beta-tin-type InSb (space group I-4m2); PBEsol; mean atomic volume: 26.4 Å3/atom [experimental value: InSb (F-43m): volume 34.12 Å³/atom (diffraction)]
Rb$_2$Pd$_3$Se$_4$ (space group Fddd), -1.5% biaxial strain parallel to (001); PBEsol; energy relative to the unstrained structure: 2.310 meV/atom; half-trace of the in-plane stress tensor (compression negative): -0.921 GPa
HfS$_2$ (space group P4$_2$/nmc); HSE06@PBE; calculated E$_g$^dir: 1.717 eV
La$_2$Co$_3$ (space group Cmce), +1% biaxial strain parallel to (001); PBE; mean atomic volume: 19.2 Å3/atom [experimental value: unstrained La2Co3 (Cmce): volume 19.59 Å³/atom (diffraction)]
Co2B (space group I4/mcm); LDA; ρ$_{calc}$: 8.721 g/cm³; mean distance to the closest neighbouring atom: 2.082 Å; lattice constant a: 4.872 Å; unit-cell edge length c: 4.129 Å; mean distance d$_{avg}$ of the 15 nearest atoms from the Co site: 2.410 Å [experimental value: density 8100 kg/m³, a = 5.01, c = 4.21 Å (CuAl2 type (C16))]
YSc$_2$AlN$_4$ (space group I4/mmm), uniaxially strained by -1.2% along [001]; vdW-DF; calculated E$_g$^dir: 0.475 eV
PbHfCSn (space group P3m1); rev-vdW-DF2; density of states within about 0.4 eV of the Fermi energy: 0.408 states/eV per atom
ScAlN2 (space group P4/mmm), +3% biaxial strain in the (100) plane, other dimensions held; HSE06; calculated E$_g$: 1.83 eV
Cu3Au-type ScPt$_3$; PBEsol; mean atomic volume: 15.4 Å3/atom [experimental value: volume 15.50 Å³/atom (diffraction)]
Sn$_2$RuTaO$_6$ (space group Pmm2); AM05; total magnetic moment per atom: 0.07 μB/atom
Cu4Ti3Al (space group Im-3m); EAM (force field) (remark: without LO-TO splitting); maximum zone-center phonon frequency (no LO-TO splitting): 290 1/cm
Hf$_2$TiVO$_8$ (space group C2/m), -1.6% biaxial strain parallel to (001); PBE; highest spin magnetic moment among all atomic sites: 0.938 μB
B2 CoSi; PBE; total magnetic moment per atom: 0.28 μB/atom
CdZnS$_2$ (space group P-4m2), uniaxially strained by -4.5% along [100]; MACE-MPA-0 (machine-learned potential); frequency of the lowest Γ-point optical mode (negative values denote imaginary frequencies): 64.07 1/cm
PtGe$_3$Se$_3$Te (space group P4/mmm), +2% [110] uniaxial strain, lateral dimensions fixed; PBEsol; energy relative to the unstrained structure: 2.964 meV/atom; σ$_{uniaxial}$ (tensile > 0): 2.467 GPa
CoNiRu (space group Imm2), lattice fixed to that of CoNiCu; PBEsol; mean distance to the closest neighbouring atom: 2.456 Å; mean distance d$_{avg}$ of the 12 nearest atoms from the Ru site: 2.474 Å
Fe$_5$Pd$_4$Pt (space group P4/mmm); r2SCAN; density of states within about 0.2 eV of the Fermi energy: 0.575 states/eV per atom; degree of spin polarisation around E$_F$: -55.78 %; highest spin magnetic moment among all atomic sites: 3.223 μB
SrCaTi$_2$O$_6$ (space group Cmmm), +1% biaxial strain parallel to (001); PBEsol+U; calculated E$_g$: 2.17 eV
Sr$_2$Ca$_2$As$_2$O (space group Cmm2); r2SCAN; calculated E$_g$^dir: 1.715 eV
NbSTe (space group F-43m); SevenNet-0 (machine-learned potential); frequency of the lowest Γ-point optical mode (negative values denote imaginary frequencies): 49.93 1/cm
In$_2$AlSbAs$_2$ (space group I-4m2); PET-MAD-S 1.6 (machine-learned potential); elastic stiffness c44: 35.65 GPa; Poisson's ratio ν$_H$ in the Hill approximation: 0.292; calculated Vickers hardness (empirical relation): 4.127 GPa; longitudinal sound speed in the polycrystalline material: 4.247 km/s; polycrystalline transverse sound velocity: 2.303 km/s; θ$_D$ from elastic constants: 250.9 K
Zn$_2$SeTe (space group P3m1), uniaxially strained by +2% along [0001]; HSE06@PBE; calculated E$_g$^dir: 1.139 eV [experimental value: unstrained ZnSe0.5Te0.5 (alloy, F-43m): band gap 2.12 eV]
InGaAl₂O₆ (space group R3, #146), at 7.5 GPa; PBEsol; lattice constant a: 4.959 Å; unit-cell edge length c: 13.37 Å; ρ$_{calc}$: 5.851 g/cm³; mean distance to the closest neighbouring atom: 1.892 Å; shortest O nearest-neighbour distance: 1.849 Å; maximum first-shell bond length around oxygen: 2.096 Å
Ni2GeSi (space group Pmc21); SevenNet-0 (machine-learned potential); mean atomic volume: 12.9 Å3/atom
Hg$_2$Sn$_2$SeTe$_3$ (space group P4/mmm); MACE-MPA-0 (machine-learned potential); frequency of the lowest Γ-point optical mode (negative values denote imaginary frequencies): -70.20 1/cm
WP$_2$ (space group C2/m), +1% biaxial strain parallel to (100); PBEsol; lattice constant a: 8.447 Å; cell length b: 3.181 Å; unit-cell edge length c: 7.527 Å; ρ$_{calc}$: 9.289 g/cm³; mean distance to the closest neighbouring atom: 2.385 Å; shortest P nearest-neighbour distance: 2.190 Å [experimental value: WP2 (alpha, monoclinic OsGe2-type, C2/m): a = 8.49, b = 3.162, c = 7.456 Å (single crystal, single-crystal X-ray diffraction, on the paper's own axes); unstrained WP2 (α, C2/m): density 9.3 g/cm³]
La$_3$Ti$_2$AlO$_9$ (space group P4/mmm); MACE-MPA-0 (machine-learned potential); incompressibility: 202 GPa
Fe$_2$CoMn (space group P4/mmm); PBEsol; avg. Fermi velocity v$_F$: 2.081 10⁵ m/s; highest spin magnetic moment among all atomic sites: 2.372 μB
MoPdSi (space group F-43m); PBEsol; total magnetic moment per atom: 0.54 μB/atom
Pt; PBE; mean atomic volume: 15.6 Å3/atom [experimental value: volume 15.09 Å³/atom (diffraction)]
Si$_4$GeSn$_3$ (space group Cm); PET-OMat-S (machine-learned potential); mean atomic volume: 26.2 Å3/atom
GaS, 2D sheet; HSE06@PBE; calculated E$_g$^dir: 3.331 eV